First-principles data

CdCaSSe in Pmm2, No. 25 by PBE → density 3.571 g cm⁻³, average nearest-neighbor distance ⟨dNN⟩ 2.658 angstrom, unit cell dimension a 4.395 angstrom, unit-cell edge length b 4.483 angstrom, unit-cell parameter c 6.220 angstrom, ⟨dNN⟩ (Ca site, 4-fold coordination) 2.773 angstrom
CdSn₅O₆ in P4mm, No. 99, in the Sn₅ZnO₆ lattice by LDA → density of electronic states g(E) within roughly 0.4 eV on either side of the Fermi level 0.168 states/eV per atom
hexagonal pentaniobium trisilicide, (11-20) biaxial strain, ε = -3% by PBE → volume per atom 16 Å³/atom; vs observed: unstrained Nb5Si3 (I4/mcm): volume 16.03 Å³/atom (diffraction)
cobalt sulfoantimonide in P2₁3, No. 198, -1% uniaxial strain parallel to [001] by PBE → volume per atom 17 Å³/atom; vs observed: unstrained CoSbS (Pmn21): volume 17.15 Å³/atom (diffraction)
NiPtIr₂Si₄ in Pm, No. 6, (100) biaxial strain, ε = +2.4% by PBEsol → volume per atom 14 Å³/atom
TiWHfO₆ in Imm2, No. 44 by PBE → formation energy per atom -2.5 eV/atom
CoIrRu in P3m1, No. 156, (0001) biaxial strain, ε = -2.25% by SevenNet-l3i5 (machine-learned potential) → elastic strain energy 34.42 meV atom⁻¹, average in-plane normal stress (+ tensile, − compressive) -19.82 GPa
LiSbTe₂ in P-3m1, No. 164, ε = -3% along [0001], all other strain components zero by MACE-MPA-0 (machine-learned potential) → elastic strain energy 3.589 meV atom⁻¹, uniaxial normal stress (compression negative) -1.448 GPa
RbGeBrI2 in Cm by MACE-MPA-0 (machine-learned potential) (remark: without LO-TO splitting) → ω_max(Γ) 180 1/cm
WTiO₅ in I4mm, No. 107, P = 3 GPa by LDA → unit cell dimension a 5.089 angstrom, unit-cell parameter c 9.043 angstrom, density 4.420 g cm⁻³, shortest bond length from Ti to its first coordination sphere 1.829 angstrom, longest Ti bond length in the first coordination shell 1.861 angstrom, ΔV/V -2.095 %
PbLa2Cu2O6 in I4/mmm by SevenNet-0 (machine-learned potential) → K0 128 GPa
Sr3Fe2O6 in I4/mmm by LDA → magnetic moment 0.6 μB/atom